r2SCAN gives Zr<sub>2</sub>NbO<sub>2</sub>N<sub>3</sub> [Cmcm, no. 63] a crystallographic density D<sub>x</sub> of 5.28 g cm⁻³, a signed distance to the hull of all other phases (positive above) of 10 meV atom⁻¹ and a cohesive energy of the solid of 7.02 eV/atom.

AMSET in r2SCAN with spin-orbit coupling gives AgAl<sub>2</sub>AsSe<sub>2</sub> [I-4m2, no. 119] (temperature: 300, carriers: holes, doping: 19) a hole mobility at 300 K (AMSET) of 32 cm² V⁻¹ s⁻¹, an AMSET thermopower at 300 K for 10¹⁹ cm⁻³ hole doping of 346 μV K⁻¹ and a maximum p-type power factor at 300 K from AMSET of 13.9 μW/(cm K²).

r2SCAN+rVV10 predicts that Ba<sub>3</sub>PI<sub>3</sub> [Pm-3m, no. 221] has a crystallographic density D<sub>x</sub> of 4.34 g cm⁻³, a signed distance to the hull of all other phases (positive above) of 102 meV atom⁻¹ and a cohesive energy of the solid of 3.86 eV/atom.

r2SCAN+D4 predicts that platinum(II) iodide (PtI<sub>2</sub>) [Pnma, no. 62] has an electron effective mass m* of 0.86 m0.

r2SCAN+rVV10 gives MgAl<sub>2</sub>Te<sub>4</sub> [R-3m, no. 166] (remark: or more) a largest principal effective mass of holes of 50 m0.

r2SCAN+rVV10 with independent particles and r2SCAN+rVV10's gap, where absorption reaches 1 per μm predicts that demicheleite-(Cl) (bismuth sulfochloride) [Pnma, no. 62] (remark: by direct transitions alone, 0.24 eV above the indirect gap) has an E(α = 1 μm⁻¹) of 2.31 eV.

r2SCAN gives rocksalt calcium oxide a heat of formation of -3.22 eV/atom. When CaO (Fm-3m) is measured, the formation enthalpy is -635.09 kJ/mol.

HSE06 predicts that half-Heusler TaFeSb [F-43m, no. 216] has a computed energy gap of 1.59 eV. In the lab, TaFeSb (F-43m) shows a band gap of 0.53 eV (room-temperature FTIR reflectance).

r2SCAN predicts that ScRuP [Pnma, no. 62] has a crystallographic density D<sub>x</sub> of 6.51 g cm⁻³, a signed distance to the hull of all other phases (positive above) of 57 meV atom⁻¹, a cohesive energy of the solid of 5.80 eV/atom and a DOS(E<sub>F</sub>) of 0.33 per eV per atom.

r2SCAN predicts that magnesium borohydride (Mg(BH<sub>4</sub>)<sub>2</sub>) [I-4m2, no. 119] has a cell volume per atom of 15.0 Å³ per atom.

PBE+D3 gives As<sub>3</sub>Se<sub>4</sub>I [R3m, no. 160] a crystallographic density D<sub>x</sub> of 5.68 g cm⁻³.

r2SCAN gives Au<sub>4</sub>Hg<sub>2</sub>Tl [R-3m, no. 166] a heat of formation of 0.01 eV/atom.